Computed values

Task: estimate the DFT (PBEsol) result for ZnCdS2 (P3m1) (ε_biax = +2% in the (10-10) plane).
Answer: volume 22.4 Å³/atom

Q: What does r2SCAN meta-GGA give for a nanosheet of TaS2 (biaxial in-plane strain ε = +2%)?
A: The work function is 6.11 eV.

Q: What does DFT (PBE) give for Mg2Zn3S4Se (R3m) (on the lattice of Cd2Zn3S4Se)?
A: The calculated band gap is 1.45 eV.

Task: estimate the DFT (PBEsol) result for InSc2Y3N6 (Cm).
Answer: electron effective mass 0.31 m_e

Q: What does MACE-MPA-0 (machine-learned potential) give for PbAg2AsI (P3m1) (ε_biax = +0.75% in the (0001) plane)?
A: The lowest optical phonon at the zone centre (negative if imaginary) is 21.77 cm⁻¹.

Task: estimate the DFT-LDA result for Al2Mg (Fd-3m) (ε_biax = -0.75% in the (001) plane).
Answer: density of states within about 0.2 eV of the Fermi level 0.348 states/eV per atom

Q: What does DFT (PBEsol) give for Zr8CaBa7O24 (Pm-3m) (remark: doubtful: it includes the strain energy of another functional's geometry)?
A: The formation energy is -3.36 eV/atom.

Q: What does PBE+D3 give for Al2SeS (P-6m2) (constrained to the Ga2SeS lattice)?
A: The bulk modulus is 35 GPa.

Q: What does MACE-MPA-0 (machine-learned potential) give for InScO3 (R-3) (ε_biax = -0.5% in the (0001) plane)?
A: The volume is 13.4 Å³/atom.

Q: What does DFT (PBEsol) give for TiCu2Cs2Se4 (P42/mcm) (at 1.5 GPa)?
A: The electron effective mass is 0.72 m_e.

Q: What does DFT (PBEsol) give for AlGa2InO6 (R3) (ε_biax = +2.4% in the (0001) plane)?
A: The energy relative to the unstrained cell is 14.86 meV/atom and the mean in-plane stress, positive in tension is 9.793 GPa.

Task: estimate the DFT (PBE) result for TiSi2O6 (C222) (P2 atomic arrangement with 67% mixed pairs).
Answer: energy relative to the C222 order with 67% unlike pairs 0.016 meV/atom

Q: What does DFT (PBE) give for GaLaO3 (I4/mcm) (at 9 GPa)?
A: The volume is 11.5 Å³/atom.
In the lab, GaLaO3 (Pnma) at ambient pressure shows a volume of 11.78 Å³/atom (diffraction).

Q: What does HSE06@PBE give for BaCaMg4As4 (P2/m)?
A: The calculated band gap is 1.79 eV.

Q: What does DFT (PBE) give for InYN2 (R-3m) (constrained to the ScInN2 lattice)?
A: The electron effective mass is 0.35 m_e.

Task: estimate the rSCAN result for Nb4TaP5 (C2/m).
Answer: density of states within about 0.2 eV of the Fermi level 0.608 states/eV per atom